Simulation summary

Crystal  Space group  Case  experiment  Functional  Remark  Result
Zn3MgS2Te2  C2, no. 5  -1.6% strain applied along the [100] axis  -  PET-OMat-S (machine-learned potential)  -  energy relative to the unstrained cell 0.998 meV/atom; uniaxial stress, positive in tension -0.786 GPa
paramontroseite VO2  -  (001) in-plane biaxial strain of -1%  -  HISS  -  magnetic moment 0.33 μB/atom
Sb2SSeTe  P21/m, no. 11  +3% biaxial (010) strain at constant perpendicular cell length  -  r2SCAN+D3(BJ)  -  theoretical smallest direct gap 0.703 eV
pseudobrookite TiSc2O5  -  -  -  LAK  -  theoretical smallest direct gap 3.937 eV
intermetallic IrCu4Al5  P4/m, no. 83  -  -  r²SCAN  -  formation energy -0.39 eV/atom
intermetallic VIr2Rh  P4/mmm, no. 123  (110) in-plane biaxial strain of +2%  -  PET-OMAD-S (machine-learned potential)  -  energy relative to the unstrained cell 21.54 meV/atom; mean in-plane stress, positive in tension 12.39 GPa
HfSe2  P21/c  -  HfSe2 (CdI2 type, P-3m1): static permittivity 38.2 (in the basal plane, 298 K, from oscillator fit to reflectance, infrared reflectance)  r2SCAN+D3(BJ)-ATM  doubtful  static dielectric constant 22.4
Y6CoO12 (yttrium cobalt oxide)  R-3, no. 148  at the lattice parameters of Sc6CoO12  -  HSE06  -  density of states within about 0.4 eV of the Fermi level 0.148 states/eV per atom; spin polarisation near the Fermi level -97.44 %
intermetallic W2Ag2CuAl3  P4mm, no. 99  -  -  PET-MAD-S 1.6 (machine-learned potential)  -  bulk modulus 163 GPa
Lu4CNO2  I4/mmm, no. 139  -  -  PBEsol  without LO-TO splitting  highest zone-center phonon 528 cm-1
FrScO2 (francium scandium oxide)  P63/mmc, no. 194  -  -  HSE06  -  volume 16.8 Å³/atom
CaScNi2As2 (calcium scandium nickel arsenide)  P-3m1, no. 164  -  -  vdW-DF-C09  doubtful: it includes the strain energy of another functional's geometry  formation energy -0.91 eV/atom
intermetallic ZrIrAuZn  I-4m2, no. 119  -  -  HSE06  -  volume 16.4 Å³/atom
SnIrF6  R-3  -  -  vdW-DF-cx  -  formation energy -1.97 eV/atom
intermetallic W7Ru  C2/m, no. 12  -  -  r²SCAN  -  density 18.40 g/cm³; mean distance to the nearest neighbour 2.703 Å; lattice constant a 5.470 Å; lattice constant b 8.895 Å; lattice constant c 5.463 Å; β of the conventional cell 109.5 °
C2BrNO  P-1, no. 2  at 4.5 GPa  -  r2SCAN+D3(BJ)  -  lowest optical phonon at the zone centre (negative if imaginary) 59.43 cm⁻¹
Cd2RbBO3Cl2  R32, no. 155  -  -  r2SCAN+D4  -  electron effective mass 0.53 m_e
intermetallic Zr2TaRh  P4/mmm, no. 123  at the lattice parameters of Ti2TaRh  -  r²SCAN  -  resistivity times mean free path, ρλ (in the basal plane) 7.326 10⁻¹⁶ Ω m²; resistivity times mean free path, ρλ (along c) 11.10 10⁻¹⁶ Ω m²
InP  P42/mnm  -  InP (F-43m): Poisson's ratio 0.292 (isotropic average of measured elastic constants), microindentation hardness 540 kgf/mm², transverse speed of sound 3.08 km/s; InP (zincblende, F-43m): longitudinal speed of sound 5.13 km/s (300 K)  PBEsol  -  elastic constant C33 118.8 GPa; elastic constant C44 23.98 GPa; Poisson's ratio (Hill average) 0.345; Vickers hardness (empirical estimate) 3.198 GPa; longitudinal speed of sound in a polycrystal 4.448 km/s; transverse speed of sound in a polycrystal 2.166 km/s
CdHgC4N4S4  I-4  -  a = 11.487 Å (X-ray diffraction), density 3.3 g/cm³ (single crystal, measured density)  r²SCAN  -  lattice constant a 11.62 Å; density 3.160 g/cm³; mean distance to the nearest neighbour 1.476 Å
intermetallic CdAg6Al  P4/mmm, no. 123  -  -  rev-vdW-DF2  -  formation energy -0.06 eV/atom
Zn2Be2TeSe3  C2, no. 5  -  -  SCAN  doubtful: it includes the strain energy of another functional's geometry  energy of mixing from BeZnTe2 and BeZnSe2 in the I-42d structure 19.74 meV/atom
K2Sn2TeSe5  P1  -  -  evGW@r2SCAN  -  theoretical band gap 2.66 eV
Li2SrSiTe4  I-42m, no. 121  +2.4% biaxial (001) strain at constant perpendicular cell length  -  HSE06  -  theoretical smallest direct gap 1.405 eV; energy relative to the unstrained cell 7.058 meV/atom; mean in-plane stress, positive in tension 1.461 GPa
Mn2Sn2S3Te  Pm, no. 6  -  -  HSEsol  doubtful  electron effective mass 0.40 m_e
Hf2SSe3  Pm, no. 6  -  -  r2SCAN+D3(BJ)  -  formation energy -1.64 eV/atom
Cs2AgRhH6  P-3m1  -  -  WC  -  bulk modulus 23 GPa
intermetallic MgRuPdIn  F-43m, no. 216  (111) in-plane biaxial strain of -0.8%  -  PBEsol  -  density of states within about 0.2 eV of the Fermi level 0.417 states/eV per atom; mean Fermi velocity 5.556 10⁵ m/s; energy relative to the unstrained cell 1.926 meV/atom; mean in-plane stress, positive in tension -2.498 GPa
intermetallic Ti3Mo2Rh  P4/mmm, no. 123  -  -  HSE06  -  bulk modulus 199 GPa
BaRh3Sn2  P6/mmm  -  -  PBEsol  -  volume 20.5 Å³/atom
Sn2PbSi (tin lead silicide)  R3m, no. 160  at the lattice parameters of Sn2GeSi  -  r²SCAN  -  density of states within about 0.2 eV of the Fermi level 0.179 states/eV per atom
KNa2InCl6 (potassium sodium indium chloride)  R-3, no. 148  -  -  r²SCAN  -  static dielectric constant 5.7